Computed values

[DFT (LDA)] Ge2STe (R3m), neutral Te-on-Ge antisite (6-fold site), 28-atom cell, from the pure elements (remark: doubtful: it includes the strain energy of another functional's geometry): formation energy = 1.20 eV
[DFT-r2SCAN] Ba5P4(001) (No. 62), t_film = 8.4 Å: electron affinity = 1.08 eV
[DFT-r2SCAN] MgZn5O6 (No. 156), Ag_Zn (site 2 of 5), 1-in-15 replacement: substitution energy = 4.17 eV
[DFT-PBE] RuNi3Si8 (Cmmm): density of states within about 0.4 eV of the Fermi level = 0.252 states/eV per atom
[AM05] antifluorite potassium hexachlororhenate(IV) (No. 225) (remark: not the ground state): largest spin moment on one atom = 2.317 μB [observed: ordered moment = 2.7 μB (for Re, neutron diffraction)]
[PBE+D3(BJ)] vanadium(III) oxybromide (No. 59), two-dimensional (2D) nanosheet, 2L: mean distance to the nearest neighbour = 2.135 Å, height between the outermost atoms = 13.81 Å, mean spacing of the layers = 8.348 Å
[DFT (LDA)] portlandite CaH2O2, two-dimensional (2D) nanosheet, layer count 1: electron affinity = 0.55 eV
[r²SCAN+rVV10] FeNbSe4 (Cm), sheet, 1 layer: calculated band gap = 0.00 eV
[DFT (LDA)] B2PN (No. 8): volume = 8.4 Å³ per atom
[DFT (LDA)] WHfS2Se2 (No. 156), v_Se^{×} (next to 3 Hf), 24-atom simulation cell, with respect to the elemental phases (remark: doubtful: it includes the strain energy of another functional's geometry): formation energy = 2.15 eV
[DFT-r2SCAN] YSc5N6 (No. 12), v_N^{×} (next to 6 Sc), 36-atom simulation cell, with respect to the elemental phases: formation energy = 3.95 eV
[DFT-PBE] KLaHf2O6(100) (No. 44), t_film = 5.9 Å: surface energy = 0.86 J/m²
[PBE+D3(BJ)] ZrMoS4 (No. 59), two-dimensional (2D) nanosheet, layer count 1: formation energy = -1.05 eV per atom
[MACE-MPA-0 (machine-learned potential)] hexagonal InGaO3 (No. 194), v_In^{×}, 30-atom simulation cell, with respect to the elemental phases: formation energy = 7.89 eV
[DFT-r2SCAN] Ta3B2(100) (No. 127), t_film = 9.3 Å: work function = 4.17 eV
[PET-OMat-S (machine-learned potential)] LiNiCdIn (No. 216): longitudinal speed of sound in a polycrystal = 4.024 km/s, transverse speed of sound in a polycrystal = 2.208 km/s, elastic Debye temperature = 289.5 K
[DFT (LDA)] AlBN2, two-dimensional (2D) nanosheet: ionization potential = 5.51 eV
[DFT (LDA)] Ga2AlAs3(100) (No. 44), t_film = 10.0 Å: electron affinity = 4.51 eV
[DFT-PBE] BiSb3Se2Te4 (Cm), (010) surface, 6.3 Å film: calculated band gap = 0.18 eV
[optB88-vdW] carbon (No. 166), two-dimensional (2D) nanosheet, layer count 1: work function = 4.36 eV [observed: C (graphene, P63/mmc): work function = 4.6 eV (monolayer)]
[DFT-PBE] rock-salt PbSe (Fm-3m), (110) surface, 13.2 Å film: electron affinity = 3.73 eV [observed: PbSe (Fm-3m): electron affinity = 4.2 eV]
[TPSS] InGa2N3(100) (No. 36), t_film = 14.9 Å: ionization potential = 6.00 eV
[HSE06@PBE] PbSnTe2 (P4/mmm), (110) surface, 19.4 Å film: ionization potential = 4.40 eV
[DFT-PBE] Ge2SnSi3N8 (No. 6): mean electron effective mass = 0.37 electron masses